Q: What does MACE-MPA-0 (machine-learned potential) give for BaCaHfZrO6 [F-43m]?
A: The heat of formation is -3.38 eV atom⁻¹.

When GaAs (F-43m) is measured, the volume is 22.59 Å³/atom (diffraction).
Q: What does r²SCAN give for zinc-blende gallium arsenide [F-43m, No. 216]?
A: The volume is 22.8 A^3/atom.

Task: estimate the vdW-DF2 result for β-lithium nitride (remark: without LO-TO splitting).
Answer: top zone-centre optical mode 604 cm⁻¹

Task: estimate the PBE result for PbSnO3 [P4mm].
Answer: lowest zone-centre optic mode frequency (negative when imaginary) -62.99 cm⁻¹

Q: What does r²SCAN give for Pb2ZrTiO6 [P4/mmm]?
A: The computed band gap is 2.03 eV.

Experiment gives LaNi2Ge2 (I4/mmm) a = 4.187, c = 9.918 Å (CeAl2Ga2 type).
Q: What does PBEsol give for tetragonal LaNi2Ge2 [I4/mmm, No. 139]?
A: The a is 4.157 Å, the unit-cell edge length c is 9.790 Å, the crystallographic density Dx is 7.883 g/cm^3 and the mean nearest-neighbour (NN) spacing is 2.534 Å.

Task: estimate the PBEsol result for orthorhombic Tl2PbO3 [Cmcm, No. 63] (constrained to the Cs2PbO3 lattice).
Answer: mean nearest-neighbour (NN) spacing 2.290 Å and Tl-site bond length averaged over the 5 nearest neighbours 2.975 Å

In the lab, Tc (P63/mmc) shows a Debye temperature of 422 K (298 K). In the lab, Tc (hcp, P63/mmc) shows a Poisson's ratio of 0.31, a longitudinal speed of sound of 6.22 km/s (polycrystal, 298 K) and a transverse speed of sound of 3270 m/s (polycrystal, 298 K).
Q: What does PW91 give for face-centered cubic technetium?
A: The elastic modulus C44 is 171.1 GPa, the ν_VRH is 0.296, the speed of sound (longitudinal, polycrystalline) is 6.542 km s⁻¹, the polycrystalline shear wave velocity is 3.519 km s⁻¹ and the Debye temperature from elastic wave velocities is 479.4 K.